As measured, CdZn3O4 (alloy, P63mc) has a band gap of 2.46 eV (film, near-band-edge luminescence). Within AM05, CdZn3O4 in No. 156 is found to have a calculated Eg^dir of 0.271 eV.

Measurements on unstrained Nb2O5 (orthorhombic, Pbam) find a band gap of 3.5 eV. Nb2O5 in No. 55 (+1% uniaxial strain along [010], other dimensions held) was studied in HSE06, where its calculated Eg^dir equals 4.054 eV.

Experiment gives Al0.5Ga1.5O3 (alloy, monoclinic beta, C2/m) a band gap of 5.15 eV (film, XPS energy loss onset). Ga3AlO6 in No. 8 was studied in GW (G0W0@PBEsol), where its calculated Eg^dir equals 4.466 eV.

Within LAK, BaSrHf2O6 in Fm-3m (-3.6% biaxial strain in the (001) plane, other dimensions held) is found to have a calculated Eg^dir of 4.544 eV.

SnSi2O6 in No. 5 was studied in r²SCAN0, where its calculated Eg^dir equals 6.604 eV.

Pb2BiNbO6 in Pmm2 (at 4 GPa) was studied in PBEsol, where its calculated Eg^dir equals 1.020 eV.

In the lab, HfO2 (monoclinic, P21/c) shows a smallest direct gap of 5.61 eV (powder, 300 K, diffuse reflectance). Within HSE06@PBE, cubic HfO2 is found to have a calculated Eg^dir of 5.591 eV.

Within HSE06@PBE, SnWO5 in Pm (-1.5% biaxial strain in the (001) plane) is found to have a calculated Eg^dir of 2.856 eV.

SnSi4Ge5 in No. 119 (+2% uniaxial strain along [001]) was studied in B3LYP, where its calculated Eg^dir equals 1.446 eV.

Cd4ZnSe5 in No. 119 (+1.6% uniaxial strain along [001], other dimensions held) was studied in HSEsol, where its calculated Eg^dir equals 1.407 eV.

Experimentally, SnSe (orthorhombic (GeS-type, Pnma)) has a smallest direct gap of 1.07 eV (single crystal, 20 K, photoreflectance). Within LDA (VWN), β-SnSe (remark: doubtful: the k-points may have missed a band edge, or a crossing of bands) is found to have a calculated Eg^dir of 0.469 eV.

Within PBE+D3(BJ), B2SbAs in P-4m2 is found to have a calculated Eg^dir of 0.914 eV.

Rb2CaHfSe4 in No. 12 was studied in GLLB-SC, where its calculated Eg^dir equals 2.235 eV.

LiAsF6 in R-3 (+1.6% biaxial strain in the (0001) plane) was studied in GW (G0W0@PBE), where its calculated Eg^dir equals 10.67 eV.

In2GaAl3N6 in No. 8 (-3.6% biaxial strain in the (001) plane) was studied in PBE+D4, where its calculated Eg^dir equals 1.630 eV.

Experimentally, unstrained ZnSnO3 (R-3) has a band gap of 3.7 eV (powder, optical absorption). ZnSnO3 in No. 13 (-3% biaxial strain in the (001) plane, other dimensions held) was studied in HSEsol, where its calculated Eg^dir equals 0.889 eV.

Within HSE06, Sn3Si in P-4m2 is found to have a calculated Eg^dir of 0.270 eV.

Within PBE, LuYAl2O6 in No. 123 (on the lattice of LaYAl2O6) is found to have a calculated Eg^dir of 3.113 eV.

As measured, unstrained MnPS3 (layered MPS3 structure, C2/m) has a band gap of 2.94 eV (5 K, optical). MnPS3 in C2/m (-4.5% uniaxial strain along [100], other dimensions held) was studied in rev-vdW-DF2, where its calculated Eg^dir equals 0.912 eV.

Within PBE, Mg3ZnO4 in No. 123 is found to have a calculated Eg^dir of 3.291 eV.

Within PBE, LiSbS3 in R3c is found to have a calculated Eg^dir of 0.588 eV.

Within r2SCAN, Zn2SSe in No. 156 is found to have a calculated Eg^dir of 2.085 eV.

W3MoO12 in No. 107 (-1.6% uniaxial strain along [110]) was studied in PBEsol, where its calculated Eg^dir equals 0.338 eV.

As measured, unstrained SiO2 (P42/mnm) has an optical gap of 8.75 eV (single crystal, 290 K, optical absorption threshold). SiO2 in P6222 (+3% biaxial strain in the (10-10) plane) was studied in HSE06@PBE, where its calculated Eg^dir equals 7.343 eV.